Compound & Space group & Case & Theory & Result & measured \\
\hline
B2 FeSi & - & at p = 6 GPa & r2SCAN & lattice constant a 2.709 Å; density 7.009 g/cm³; mean distance to the nearest neighbour 2.346 Å; shortest distance from Fe to its first shell of neighbours 2.346 Å; longest distance from Fe to its first shell of neighbours 2.346 Å; change in volume -2.100 % & FeSi (P213) at ambient pressure: density 6.17 g/cm³; FeSi (Pm-3m): a = 2.77 Å (film, X-ray diffraction) \\
tetragonal In$_2$GeS & I$\bar{4}$2d & - & evGW0@r²SCAN & calculated band gap 0.64 eV & - \\
xenotime-type LuPO$_4$ & - & - & PET-MAD-S 1.6+D3(BJ) (machine-learned potential) & volume 11.3 Å³ per atom & volume 11.44 Å³/atom (298 K, diffraction) \\
Zr2AgIn & Cmmm & on the lattice of Zr2ZnIn & r2SCAN & mean distance to the nearest neighbour 3.038 Å; mean distance from the Ag site to its 12 nearest neighbours 3.062 Å & - \\